First-principles data

Rb2Au2I5Cl in Cm (-3% biaxial strain in the (100) plane) was studied in r²SCAN, where its calculated bandgap energy equals 0.4 eV.
Within SevenNet-l3i5 (machine-learned potential), SnSiO₄ in Pmn2₁, #31 (Pm order with 33% unlike pairs) is found to have a mean atomic volume of 10 Å^3/atom.
zinc silicon nitride (ZnSiN₂) in R3m, #160 was studied in GGA-PBEsol, where its directionally averaged hole effective mass (harmonic mean) equals 0.567 mₑ.
silver aluminate (AgAlO₂) in R3̄m, #166 was studied in GGA-PBEsol, where its calculated direct gap E_g,dir equals 1.982 eV.
Within GGA-PBE, VWO₄ in Cmmm, #65 (+1% biaxial strain in the (010) plane, other dimensions held) is found to have a mean NN distance of 1.980 Å, a minimum distance from O to its nearest neighbors of 1.955 Å and a maximum first-shell O–neighbour separation r_max of 2.028 Å.
Zr5CN4 in C2/m (+3% biaxial strain in the (001) plane) was studied in LAK, where its mean atomic volume equals 13 Å^3/atom.
MoCrN₂ in Pmm2, #25 was studied in MACE-MPA-0 (machine-learned potential), where its lowest optical phonon frequency at Γ (imaginary shown as negative) equals 169.9 1/cm.
Within GFN1-xTB (tight binding), SnSi₄Ge₅ in I4̄, #82 (+2% uniaxial strain along [100]) is found to have an electron effective mass m* of 0.33 mₑ.
Within optB88-vdW, SnCdCu₂O₄ in I4mm, #107 (at 10 GPa) is found to have a mean atomic volume of 12 Å^3/atom.
cuprous chromite (CuCrO₂) in C2/m, #12 was studied in GGA-PBEsol, where its maximum local spin moment equals 2.733 Bohr magnetons. When CuCrO2 (R-3m) is measured, the ordered moment is 2.8 μB (for Cr, give or take 0.2, the largest moment of an elliptical helix, at 5 K, by neutron diffraction, on a single crystal).
Within GGA-PBE, Mg₂EuSb₂ in P3̄m1, #164 (at 6 GPa) is found to have a unit-cell edge length a of 4.563 Å, a lattice constant c of 7.286 Å, a ρ of 5.613 g/cm³, a mean NN distance of 2.862 Å and an average distance from the Mg site to its 4 nearest neighbors of 2.796 Å. Experiment gives Mg2EuSb2 (trigonal CaAl2Si2-type, P-3m1) at ambient pressure a = 4.686, c = 7.723 Å (300 K, powder XRD).
Ti₄TeS₃ in P6̄m2, #187 was studied in PBE+U, where its mean atomic volume equals 17 Å^3/atom.